We ran PBEsol on an isolated sheet of BiInSb4Te9 (remark: doubtful) and found that its electron affinity is 4.60 eV.
We ran revTPSS on Cr3PtSeTe3 (P3m1) and found that its magnetic moment is 1.24 μB per atom.
We ran PBEsol on Br2O5Ru2Sr3 (I4/mmm) (+3% biaxial strain in the (001) plane, other dimensions held) and found that its density of states within about 0.4 eV of the Fermi level is 0.659 states/eV per atom, its energy relative to the unstrained cell is 13.70 meV/atom and its mean in-plane stress, positive in tension is 4.037 GPa.
We ran CHGNet 0.3.0 (machine-learned potential) on L12 Pt3Zn (Pm-3m) and found that its bulk modulus is 209 GPa.
When In4PAs3 (Pmm2) is calculated with GFN1-xTB (tight binding) (remark: without LO-TO splitting), the highest zone-center phonon is 327 cm⁻¹.
When ordered Sn0.25Ge0.625Si0.125 (P3m1) (-1.6% biaxial strain in the (0001) plane) is calculated with SevenNet-l3i5 (machine-learned potential), the volume is 25.7 Å³ per atom.
When W2Se3Te (Pmm2) is calculated with PET-OMat-S+D3(BJ) (machine-learned potential), the volume is 21.2 Å³ per atom.
When As4CsFe4K (Cmmm) (-2.25% uniaxial strain along [100], other dimensions held) is calculated with PBE, the density of states within about 0.2 eV of the Fermi level is 0.781 states/eV per atom, the spin polarisation near the Fermi level is -62.26 %, the largest spin moment on one atom is 0.972 μB, the energy relative to the unstrained cell is 3.397 meV/atom and the uniaxial stress, positive in tension is -2.234 GPa.
In experiments on GaP (zincblende, F-43m), the electronic permittivity is 9.11 (300 K, derived from refractive index data) and the refractive index is 3.36 (300 K). When hexagonal GaP is calculated with PBE (remark: doubtful), the mean electronic relative permittivity is 10.35 and the long-wavelength refractive index (mean over directions) is 3.216.
Experiment gives IrMn3N (Pm-3m) a volume of 11.98 Å³/atom (diffraction). When IrMn3N (Pm-3m) is calculated with PBEsol (remark: doubtful), the volume is 10.3 Å³ per atom.
We ran r2SCAN on In2ScAlN4 (Cm) (-1% uniaxial strain along [100]) and found that its volume is 13.9 Å³ per atom.
When CoFe3Ni8 (P2/m) (+3% biaxial strain in the (010) plane) is calculated with LDA, the lattice constant a is 5.027 Å, the lattice constant b is 3.310 Å, the lattice constant c is 7.923 Å, the density is 9.211 g/cm³, the mean distance to the nearest neighbour is 2.417 Å and the shortest distance from Ni to its first shell of neighbours is 2.418 Å.